ilmenite-type ZnTiO3 (R-3), R-3-type order, 25% pairs of dissimilar atoms
functional: GGA-PBEsol
cell volume per atom: 10 Å^3/atom

InAlP2 (P-4m2), +3% uniaxial strain along [001], other dimensions held
functional: GGA-PBEsol
lowest Γ-point phonon frequency excluding acoustic modes (imaginary reported as negative): 99.87 cm-1
average ε_∞: 9.751
long-wavelength refractive index n_∞ averaged over polarisation directions: 3.123
expt.: InAlP2 (alloy, F-43m): refractive index = 2.9251 (film, at 1735.21 nm, spectroscopic ellipsometry at 1.735 µm)

α-BaCu2Se2, under biaxial strain of +3% in the (001) plane, other dimensions fixed
functional: GGA-PBEsol
m_h* (harmonic average over directions): 0.261 m0
median of the optical transition energies: 3.494 eV
E(ε) − E(0): 15.61 meV per atom
average of the two in-plane principal stresses (tension taken as positive): 3.787 GPa

Ga5Al3P8 (R3m)
functional: GGA-PBEsol
m_h* (harmonic average over directions): 0.297 m0

SnGe4S3Te2 (I4mm)
functional: r²SCAN
cell volume per atom: 25 Å^3/atom

MgGa2SiAs4 (Aem2)
functional: PET-OMAD-S (machine-learned potential)
cell volume per atom: 23 Å^3/atom

Mo2Au (I4/mmm)
functional: OFR2
DOS near E_F (about ±0.2 eV): 0.738 states/eV per atom
⟨v_F⟩: 5.237 10⁵ m/s

Ta3Cr2Mo4 (P-3m1), [1-100] axis strained uniaxially by +1.5%
functional: SevenNet-l3i5 (machine-learned potential)
E(ε) − E(0): 1.099 meV per atom
uniaxial stress σ (positive in tension): 1.520 GPa

Ti5ZnCd2 (I4/mmm)
functional: PET-OMAD-S (machine-learned potential)
cell volume per atom: 17 Å^3/atom

AlB4NSb4 (R3m), pressurized to 5 GPa
functional: LDA
DOS near E_F (about ±0.2 eV): 0.273 states/eV per atom

monoclinic Y2O3 (C2/m)
functional: HSE06
computed E_g (direct): 5.835 eV
median of the optical transition energies: 10.60 eV
expt.: Y2O3 (Ia-3): band gap = 5.6 eV (approximate)

UFeS3 (Cmcm), [001] axis strained uniaxially by +2.4%
functional: r²SCAN
remark: doubtful: it relaxed to a cell whose proportions differ from the given one's by over 8%
DOS near E_F (about ±0.2 eV): 0.183 states/eV per atom
spin polarization near the Fermi level: 40.93 %
maximum site-projected spin moment: 3.439 μB
E(ε) − E(0): 2.225 meV per atom
uniaxial stress σ (positive in tension): 2.467 GPa

Mn2Zn5Ga (Pbam)
functional: r²SCAN
DOS near E_F (about ±0.4 eV): 0.375 states/eV per atom
spin polarization near the Fermi level: -34.66 %
Hill shear modulus: 59.60 GPa
Hill-averaged Young's modulus: 149.5 GPa
maximum site-projected spin moment: 3.479 μB
Poisson's ratio (Voigt–Reuss–Hill average): 0.255

Nb3W3Mo2 (Cmm2)
functional: HSEsol
cell volume per atom: 16 Å^3/atom

Ba2FeF6 (I4/mmm)
functional: GGA-PBEsol
ΔE_f: -3.2 eV/atom

Fe3PtPdNi7 (Pmm2)
functional: PET-OMat-S (machine-learned potential)
cell volume per atom: 12 Å^3/atom